First-principles data

compound; symmetry; theory; result; experimental value
La2Ni2O5; P42/m; HSE06; "C44 47.92 GPa; Poisson's ratio (Voigt–Reuss–Hill average) 0.311; longitudinal sound velocity vl (polycrystalline) 5.833 km s⁻¹; vt (polycrystal) 3.057 km s⁻¹; elastic-constant Debye temperature TD 432.3 K"; -
ilmenite-type zinc metatitanate; -; PET-MAD-S 1.6+D3(BJ) (machine-learned potential); "C44 45.33 GPa; Poisson's ratio (Voigt–Reuss–Hill average) 0.346; longitudinal sound velocity vl (polycrystalline) 7.189 km s⁻¹; vt (polycrystal) 3.486 km s⁻¹; elastic-constant Debye temperature TD 538.0 K"; -
Ca2ZrPbO6; R3; vdW-DF2; "C44 52.55 GPa; Poisson's ratio (Voigt–Reuss–Hill average) 0.291; longitudinal sound velocity vl (polycrystalline) 5.835 km s⁻¹; vt (polycrystal) 3.168 km s⁻¹; elastic-constant Debye temperature TD 428.6 K"; -
La6Sn3O2; I4/mmm; SevenNet-0 (machine-learned potential); "C44 14.68 GPa; Poisson's ratio (Voigt–Reuss–Hill average) 0.353; longitudinal sound velocity vl (polycrystalline) 3.575 km s⁻¹; vt (polycrystal) 1.703 km s⁻¹; elastic-constant Debye temperature TD 185.0 K"; -
Li3CuCl4; R3m; MACE-MPA-0 (machine-learned potential); "C44 7.66 GPa; Poisson's ratio (Voigt–Reuss–Hill average) 0.341; longitudinal sound velocity vl (polycrystalline) 4.166 km s⁻¹; vt (polycrystal) 2.047 km s⁻¹; elastic-constant Debye temperature TD 247.1 K"; -
Ca2Au6Sb; P-3m1; SevenNet-l3i5 (machine-learned potential); "C44 19.52 GPa; Poisson's ratio (Voigt–Reuss–Hill average) 0.430; longitudinal sound velocity vl (polycrystalline) 2.769 km s⁻¹; vt (polycrystal) 0.971 km s⁻¹; elastic-constant Debye temperature TD 116.2 K"; -
LaCoPdP2; P4/nmm; PET-OMat-S (machine-learned potential); "C44 83.21 GPa; Poisson's ratio (Voigt–Reuss–Hill average) 0.288; longitudinal sound velocity vl (polycrystalline) 5.472 km s⁻¹; vt (polycrystal) 2.988 km s⁻¹; elastic-constant Debye temperature TD 391.0 K"; -
Rh12CoNi3; P4/mmm; SevenNet-l3i5 (machine-learned potential); "C44 138.0 GPa; Poisson's ratio (Voigt–Reuss–Hill average) 0.340"; -
ordered Ta0.875Nb0.125C; R-3m; PET-OMat-S (machine-learned potential); "C44 213.2 GPa; Poisson's ratio (Voigt–Reuss–Hill average) 0.266"; -
HfIrCoAl; I-4m2; PBEsol; "C44 105.1 GPa; largest single-site spin moment (m_max) 0.932 μ_B; Poisson's ratio (Voigt–Reuss–Hill average) 0.325; longitudinal sound velocity vl (polycrystalline) 4.915 km s⁻¹; vt (polycrystal) 2.505 km s⁻¹; elastic-constant Debye temperature TD 342.5 K"; -
SrRu2GeAs; I4mm; PET-OMAD-S (machine-learned potential); "C44 56.77 GPa; Poisson's ratio (Voigt–Reuss–Hill average) 0.234; longitudinal sound velocity vl (polycrystalline) 4.739 km s⁻¹; vt (polycrystal) 2.792 km s⁻¹; elastic-constant Debye temperature TD 347.0 K"; -
HfZr3Se8; R-3m; rev-vdW-DF2; "C44 3.56 GPa; formation energy referenced to the R-3m phases of ZrSe2 and HfSe2 0.436 meV/atom; Poisson's ratio (Voigt–Reuss–Hill average) 0.289"; -
SrAcO2I; I4mm; SevenNet-l3i5 (machine-learned potential); "C44 2.65 GPa; Poisson's ratio (Voigt–Reuss–Hill average) 0.357"; -
ZrP2O6F2; P-3m1; SevenNet-l3i5+D3(BJ) (machine-learned potential); "C44 21.56 GPa; Poisson's ratio (Voigt–Reuss–Hill average) 0.194"; -
PtPd5Ag4; P4/mmm; EAM (force field); "C44 58.84 GPa; Poisson's ratio (Voigt–Reuss–Hill average) 0.368; longitudinal sound velocity vl (polycrystalline) 4.119 km s⁻¹; vt (polycrystal) 1.880 km s⁻¹; elastic-constant Debye temperature TD 253.1 K"; -
Ti3Ir; Fm-3m; PBEsol; "C44 70.90 GPa; Poisson's ratio (Voigt–Reuss–Hill average) 0.337; longitudinal sound velocity vl (polycrystalline) 5.417 km s⁻¹; vt (polycrystal) 2.685 km s⁻¹; elastic-constant Debye temperature TD 363.9 K"; Ti3Ir (Pm-3n): Debye temperature = 239 K (polycrystal, calorimetric, T³ term of the low-temperature heat capacity)
Ru2PtNiAl4; P4/mmm; PET-OMat-S (machine-learned potential); "C44 99.35 GPa; Poisson's ratio (Voigt–Reuss–Hill average) 0.278; longitudinal sound velocity vl (polycrystalline) 5.930 km s⁻¹; vt (polycrystal) 3.286 km s⁻¹; elastic-constant Debye temperature TD 458.5 K"; -
CsKS2; P-62m; PET-OMAD-S (machine-learned potential); "C44 14.33 GPa; highest zone-center phonon frequency of the computed cell 482.9 1/cm; formation energy referenced to the P-62m phases of KS and CsS 9.936 meV/atom; Poisson's ratio (Voigt–Reuss–Hill average) 0.278; longitudinal sound velocity vl (polycrystalline) 3.240 km s⁻¹; vt (polycrystal) 1.797 km s⁻¹"; -
Y2Ni3Cu; P63/mmc; PET-OMat-S (machine-learned potential); "C44 31.83 GPa; Poisson's ratio (Voigt–Reuss–Hill average) 0.331; longitudinal sound velocity vl (polycrystalline) 4.728 km s⁻¹; vt (polycrystal) 2.377 km s⁻¹; elastic-constant Debye temperature TD 316.8 K"; -
CoPt4Ni; P4/mmm; PET-OMat-S (machine-learned potential); "C44 96.77 GPa; Poisson's ratio (Voigt–Reuss–Hill average) 0.323; longitudinal sound velocity vl (polycrystalline) 4.258 km s⁻¹; vt (polycrystal) 2.179 km s⁻¹; elastic-constant Debye temperature TD 300.7 K"; -
Rb2ZrCl6; I4/m; MACE-MPA-0+D3(BJ) (machine-learned potential); "C44 5.80 GPa; Poisson's ratio (Voigt–Reuss–Hill average) 0.332; longitudinal sound velocity vl (polycrystalline) 2.774 km s⁻¹; vt (polycrystal) 1.390 km s⁻¹; elastic-constant Debye temperature TD 149.8 K"; -
Sc3CoCu2; P4/mmm; PET-OMat-S (machine-learned potential); "C44 50.02 GPa; Poisson's ratio (Voigt–Reuss–Hill average) 0.318; longitudinal sound velocity vl (polycrystalline) 5.280 km s⁻¹; vt (polycrystal) 2.730 km s⁻¹; elastic-constant Debye temperature TD 357.3 K"; -
SrIr2Si2; P4/nmm; MACE-MPA-0 (machine-learned potential); "C44 55.06 GPa; Poisson's ratio (Voigt–Reuss–Hill average) 0.322; longitudinal sound velocity vl (polycrystalline) 4.201 km s⁻¹; vt (polycrystal) 2.151 km s⁻¹; elastic-constant Debye temperature TD 273.4 K"; -
FePt4; I4/m; MACE-MPA-0 (machine-learned potential); "C44 116.3 GPa; Poisson's ratio (Voigt–Reuss–Hill average) 0.342; longitudinal sound velocity vl (polycrystalline) 4.388 km s⁻¹; vt (polycrystal) 2.148 km s⁻¹; elastic-constant Debye temperature TD 290.9 K"; -
AgBiF4; P4/mmm; PET-MAD-S 1.6 (machine-learned potential); "C44 19.47 GPa; Poisson's ratio (Voigt–Reuss–Hill average) 0.335; longitudinal sound velocity vl (polycrystalline) 4.111 km s⁻¹; vt (polycrystal) 2.046 km s⁻¹; elastic-constant Debye temperature TD 276.1 K"; -
Ta3Au2; I4/mmm; SevenNet-l3i5 (machine-learned potential); "C44 50.28 GPa; Poisson's ratio (Voigt–Reuss–Hill average) 0.404; longitudinal sound velocity vl (polycrystalline) 3.673 km s⁻¹; vt (polycrystal) 1.476 km s⁻¹; elastic-constant Debye temperature TD 189.8 K"; -
ScHfN2; R-3m; PET-OMat-S (machine-learned potential); "C44 163.9 GPa; Poisson's ratio (Voigt–Reuss–Hill average) 0.211; longitudinal sound velocity vl (polycrystalline) 6.948 km s⁻¹; vt (polycrystal) 4.206 km s⁻¹; elastic-constant Debye temperature TD 611.7 K"; -
In3PSb2; P-3m1; PET-MAD-S 1.6 (machine-learned potential); "C44 36.81 GPa; Poisson's ratio (Voigt–Reuss–Hill average) 0.323; longitudinal sound velocity vl (polycrystalline) 3.631 km s⁻¹; vt (polycrystal) 1.859 km s⁻¹; elastic-constant Debye temperature TD 210.5 K"; -
Zn3S2Te; P63mc; MACE-MPA-0 (machine-learned potential); "C44 18.16 GPa; Poisson's ratio (Voigt–Reuss–Hill average) 0.319; longitudinal sound velocity vl (polycrystalline) 4.189 km s⁻¹; vt (polycrystal) 2.161 km s⁻¹; elastic-constant Debye temperature TD 252.9 K"; -
Zr2Rh2Ag; P4/mbm; SevenNet-l3i5 (machine-learned potential); "C44 33.93 GPa; Poisson's ratio (Voigt–Reuss–Hill average) 0.391; longitudinal sound velocity vl (polycrystalline) 4.481 km s⁻¹; vt (polycrystal) 1.899 km s⁻¹; elastic-constant Debye temperature TD 241.2 K"; -
Sc3RhPd2Ga3; P-62m; SevenNet-0 (machine-learned potential); "C44 34.31 GPa; Poisson's ratio (Voigt–Reuss–Hill average) 0.397; longitudinal sound velocity vl (polycrystalline) 4.568 km s⁻¹; vt (polycrystal) 1.889 km s⁻¹; elastic-constant Debye temperature TD 246.3 K"; -
ordered GeHf0.5Ti0.5O3; R3m; MACE-MPA-0 (machine-learned potential); "C44 24.48 GPa; Poisson's ratio (Voigt–Reuss–Hill average) 0.333; longitudinal sound velocity vl (polycrystalline) 5.126 km s⁻¹; vt (polycrystal) 2.565 km s⁻¹; elastic-constant Debye temperature TD 358.2 K"; -